Simulation summary

MEAM (force field) gives PdCo4 [Cmcm, #63] (remark: without LO-TO splitting) a highest-frequency Γ mode without LO–TO splitting of 326 cm^-1.
r2SCAN meta-GGA gives Ga3AsSb2 [I-4m2, #119] (+2.4% uniaxial strain along [001]) (remark: without LO-TO splitting) a highest-frequency Γ mode without LO–TO splitting of 242 cm^-1.
rev-vdW-DF2 predicts that InBr [Cmcm, #63] (-2% uniaxial strain along [100]) (remark: without LO-TO splitting) has a highest-frequency Γ mode without LO–TO splitting of 92 cm^-1.
PET-OMAD-S (machine-learned potential) predicts that PbTl2Se3 [C2/m, #12] (remark: without LO-TO splitting) has a highest-frequency Γ mode without LO–TO splitting of 122 cm^-1.
Stillinger-Weber (force field) predicts that Cd2Hg2S3Se [P3m1] (remark: without LO-TO splitting) has a highest-frequency Γ mode without LO–TO splitting of 372 cm^-1.
MACE-MPA-0+D3(BJ) (machine-learned potential) gives MgGe3O7 [C2] (remark: without LO-TO splitting) a highest-frequency Γ mode without LO–TO splitting of 857 cm^-1.
DFT (PBEsol) predicts that ZrSn3C4 [P-43m] (+0.5% uniaxial strain along [001]) (remark: without LO-TO splitting) has a highest-frequency Γ mode without LO–TO splitting of 691 cm^-1.
DFT (PBE) gives AgKO [F-43m, #216] (remark: without LO-TO splitting) a highest-frequency Γ mode without LO–TO splitting of 226 cm^-1.
MACE-MPA-0+D3(BJ) (machine-learned potential) gives Zr2CaBaO6 [I-42m, #121] (remark: without LO-TO splitting) a highest-frequency Γ mode without LO–TO splitting of 762 cm^-1.
DFT (PBEsol) gives AlInY2N4 [P3m1, #156] (remark: without LO-TO splitting) a highest-frequency Γ mode without LO–TO splitting of 743 cm^-1.
PET-OMat-S (machine-learned potential) gives PdF2 [P42/mnm, #136] (on the lattice of NiF2) (remark: without LO-TO splitting) a highest-frequency Γ mode without LO–TO splitting of 615 cm^-1.
When CdTe (F-43m) is measured, the highest zone-centre phonon is 141 cm⁻¹ (Raman scattering). DFT (PBEsol) predicts that wurtzite CdTe [P63mc] (remark: without LO-TO splitting) has a highest-frequency Γ mode without LO–TO splitting of 144 cm^-1.